Computed values

At the r²SCAN+U level, Fe2OF4 [P2/m] shows a density of 3.60 g/cm³ and an energy above competing phases of 32 meV/atom.
At the r2SCAN meta-GGA level, Cu2Sc3F15 [P2/m] shows a net magnetic moment of 0.00 μB per atom.
At the r²SCAN+U level, Co4Mn11O24 [Cm] shows a density of 5.07 g/cm³ and an energy above competing phases of 7 meV/atom.
At the r²SCAN+rVV10 level, U5Sb4 [P63/mcm] (remark: the magnetic order is undecided) shows a net magnetic moment of 2.02 μB per atom.
At the r²SCAN+rVV10 level, Au2IBr [P-421m] shows a formation energy of -0.07 eV per atom.
At the r2SCAN meta-GGA level, Ag5Fe3Ga2S10 [Pm] shows a largest atomic moment of 3.44 μB, a magnetisation of 0.00 T and a lead of parallel spins over the best other order of -406 meV per magnetic atom.
According to PBEsol+DMFT on the frontier bands at 600 K, paramagnetic, FeTi2O5 [Cmcm] (kelvin: 600) has a paramagnet's gap by DMFT on the frontier bands of 0.7 eV, a paramagnet's lasting local moment along one axis by DMFT on the frontier bands of 4 μB and an instantaneous local moment along one axis by DMFT on the frontier bands of 3.98 μB.
At the r2SCAN meta-GGA level, MgVO3 [C2/m] shows a density of 4.06 g/cm³, an energy above competing phases of 51 meV/atom and a cohesive energy of 5.74 eV/atom.
At the r2SCAN meta-GGA level, Ti6Nb7Mo3Cu2 [P4mm] shows a formation energy of -0.04 eV per atom.
At the the RPA on formation and cohesion (on PBEsol's orbitals) level, YNi4Si [Cmmm] shows a formation energy by the RPA of -0.56 eV per atom.
According to r2SCAN meta-GGA, HfGeO4 [I41/a] has a static dielectric constant of 16.2.
At the r²SCANh level, ordered SiSe0.5S1.5 [P2221] shows a formation energy of -0.69 eV per atom.
At the r2SCAN meta-GGA level, Sr2Ag17 [R-3m] shows a formation energy of -0.11 eV per atom.
According to GGA-PBE, KI [P63/mmc] has a formation energy of -1.46 eV per atom. When KI (NaCl type, Fm-3m) is measured, the formation enthalpy is -327.6 kJ/mol (298 K).
According to r²SCAN+rVV10, Cu3Se2S6 [R-3] has a density of 4.51 g/cm³, a cohesive energy of 3.36 eV/atom and a states at Fermi level of 0.698 per eV per atom.
At the DD-r²SCANH with spin-orbit coupling level, Cs2InGaBr6 [Fm-3m] shows an excess of the least direct gap over the band gap by DD-r2SCANH of 0.76 eV.
At the r²SCAN+rVV10 level, orthorhombic CuGeO3 shows a net magnetic moment of 0.00 μB per atom.
At the HSEsol level, BaCu2SnSe4 [Ama2] shows a volume of 25.8 Å³ per atom. Measurements on it find a volume of 26.37 Å³/atom (298 K, diffraction).
According to r²SCAN+U, FeAlIrO6 [P312] has a volume of 10.0 Å³ per atom.
At the r²SCAN+rVV10 level, TlSb4F13 [I-4] shows a calculated least direct gap of 5.41 eV.
According to r²SCAN+rVV10, LiMo2S4F [P3m1] has a shear modulus of 35 GPa and a Young's modulus of 86 GPa.
At the r2SCAN meta-GGA level, GdOF [R-3m] shows a formation energy of -4.11 eV per atom. As measured, GdOF (R-3m) has a formation enthalpy of -1201 kJ/mol, or -4.148 eV/atom (powder, 298 K, oxide melt drop solution calorimetry).
According to r2SCAN meta-GGA, LaWRu4Ge3 [I4mm] has a net magnetic moment of 0.00 μB per atom.
According to GGA-PBE, Ta5WPt2 [P-4m2] has a formation energy of -0.35 eV per atom.
According to r²SCAN+U+rVV10, V3O5F [Pm] has a net magnetic moment of 0.44 μB per atom.
According to r2SCAN meta-GGA, SrRh3Be2 [P6/mmm] has a net magnetic moment of 0.00 μB per atom.
According to r²SCAN+U, NiNbO3F [Cc] has a density of 5.29 g/cm³.
According to GGA-PBEsol, Sr2Ni2GeN [Immm] has a volume of 18.7 Å³ per atom.
According to r2SCAN meta-GGA, U4BeSi3 [I4/mcm] has a net magnetic moment of 0.00 μB per atom.
According to r²SCAN+U, Ba2NiO4 [Pmn21] has a volume of 16.5 Å³ per atom.
At the GGA-PBE level, As2O3 [P-3m1] shows a density of 5.51 g/cm³, an energy above competing phases of 601 meV/atom and a cohesive energy of 3.66 eV/atom. When As2O3 (phase not stated) is measured, the density is 3.86 g/cm³ (printed as specific gravity). When As2O3 (arsenolite, Fd-3m) is measured, the cohesive energy is 4.1007 eV per atom (0 K).
At the r²SCAN+rVV10 level, K2CuFeCl6 [P4/mnc] shows a formation energy of -1.55 eV per atom.